First-principles data

Task: estimate the r2SCAN+U+rVV10 result for MnV3O(OH)10·H2O (P1).
Answer: total magnetic moment per atom 0.4 Bohr magnetons per atom

Q: What does r2SCAN give for Th6Ni5Bi5Sb3 (P1)?
A: The formation enthalpy is -0.8 eV/atom.

Task: estimate the r2SCAN+D4 result for P2Cl7 (R3).
Answer: total magnetic moment per atom 0.0 Bohr magnetons per atom

Task: estimate the r2SCAN+U+rVV10 result for SrMn2O4 (Ama2).
Answer: theoretical bandgap 1.5 eV

Task: estimate the r2SCAN+rVV10 result for Cr2H(NH2)5 (Pm).
Answer: largest site-resolved magnetic moment 2.18 μB, saturation magnetization 0.00 T and magnetic energy difference ΔE = E_other − EFM (lowest-energy other order) -144 meV per magnetic atom

Q: What does QSGW give for Sr2RhH5 (I4mm)?
A: The lowest direct quasiparticle bandgap at the QSGW level is 2.15 eV.

Task: estimate the PBEsol+DMFT at 600 K result for Mn3Ti3O8 (P222_1).
Answer: magnetic-ion contribution to the states at the poorer edge of that gap 82 %

Task: estimate the r2SCAN+rVV10 result for Na2B3O (Cmmm).
Answer: ρ 2.13 g/cm3, formation energy ΔEcp relative to the most competing phases 171 meV/atom and cohesive energy of the solid 4.74 eV/atom

Q: What does HSE06 give for Na3ScF6 (P2_1/c)?
A: The total magnetic moment per atom is 0.0 Bohr magnetons per atom.

Task: estimate the PBE result for ZrNiB2 (Pnma).
Answer: total magnetic moment per atom 0.0 Bohr magnetons per atom

Experiment gives TiAl3 (I4/mmm) a formation enthalpy of -34 kcal/mol, or -0.369 eV/atom.
Task: estimate the r2SCAN result for L12 TiAl3 (Pm-3m).
Answer: formation enthalpy -0.4 eV/atom

Q: What does G0W0 with the Bethe-Salpeter equation (from r2SCAN) give for CaAgBr3 (P-3m1)?
A: The theoretical optical energy gap from BSE on top of G0W0 is 2.92 eV, the lowest direct excitonic transition energy from G₀W₀ and the Bethe–Salpeter equation is 2.92 eV and the theoretical electron–hole binding energy counted in the optical gap E_opt is 0.80 eV.

Q: What does r2SCAN+rVV10 with independent particles and HSE06's gap, at long wavelengths give for Pd3BrCl5 (P-1) (gap: HSE06, wavelength: 2000, thickness: 500)?
A: The zero-frequency IPA refractive index n(0) is 2.18 and the static birefringence Δn (IPA) is 0.611.

Task: estimate the r2SCAN result for RbAgF3 (Pm-3m).
Answer: total magnetic moment per atom 0.0 Bohr magnetons per atom

Task: estimate the PBE result for NaBaVS4 (I-4).
Answer: average volume per atom 27 Å³ per atom

Task: estimate the r2SCAN result for KAlICl3 (Pnma).
Answer: average volume per atom 33 Å³ per atom

Q: What does r2SCAN+U give for CoFeO(PO4) (Pnma)?
A: The largest site-resolved magnetic moment is 3.90 μB, the saturation magnetization is 0.00 T and the magnetic energy difference ΔE = E_other − EFM (lowest-energy other order) is -73 meV per magnetic atom.

Q: What does r2SCAN give for CaNiSn3 (I4mm)?
A: The formation enthalpy is -0.4 eV/atom.

Task: estimate the PBE result for Ag4Zr3O8 (R-3m).
Answer: total magnetic moment per atom 0.0 Bohr magnetons per atom

Q: What does optB86b-vdW give for SbSBr (Pnma)?
A: The total magnetic moment per atom is 0.0 Bohr magnetons per atom.

Task: estimate the the Wannier-Mott model (on r2SCAN's masses and permittivity) result for Ba3SiO3 (I-42m) (remark: by the Wannier-Mott model).
Answer: theoretical electron–hole binding energy counted in the optical gap E_opt 0.05 eV

Task: estimate the r2SCAN result for cubic perovskite KCuF3.
Answer: formation enthalpy -2.4 eV/atom

Task: estimate the PBE result for CsScO2 (P6_3/mmc) (without spin polarization).
Answer: ρ 5.31 g/cm3 and cohesive energy of the solid 5.30 eV/atom

Q: What does HSE06 give for Tl2HgSnS4 (I-42m)?
A: The theoretical minimum vertical gap between the valence and conduction bands is 1.50 eV.

Experimentally, BiU2N2 (I4/mmm) has a volume of 19.37 Å³/atom (diffraction).
Task: estimate the r2SCAN+rVV10 result for BiU2N2 (I4/mmm).
Answer: average volume per atom 19 Å³ per atom

Task: estimate the r2SCAN result for VCrReMn (P4/nmm) (without spin polarization).
Answer: formation enthalpy 0.0 eV/atom

Task: estimate the r2SCAN result for Li4PtCdGe2 (R3m).
Answer: theoretical bandgap 0.0 eV

Q: What does r2SCAN+U give for KNiCoF6 (P4/nmm)?
A: The ρ is 3.71 g/cm3 and the formation energy ΔEcp relative to the most competing phases is 47 meV/atom.

Q: What does r2SCAN+rVV10 give for Cs2TlBiSb2 (R3m)?
A: The ρ is 6.61 g/cm3, the formation energy ΔEcp relative to the most competing phases is 12 meV/atom, the cohesive energy of the solid is 2.42 eV/atom and the electronic DOS g(EF) is 0.24 per eV per atom.

Q: What does r2SCAN+rVV10 give for KAs4O6Br (P6/mmm)?
A: The ρ is 4.06 g/cm3, the formation energy ΔEcp relative to the most competing phases is -29 meV/atom and the cohesive energy of the solid is 4.09 eV/atom.

Q: What does HSE06 give for ordered Mg0.75Cd0.25S (P6_3mc)?
A: The formation enthalpy is -1.4 eV/atom.

Q: What does PBE give for LiMnSb (P4/nmm)?
A: The total magnetic moment per atom is 0.0 Bohr magnetons per atom.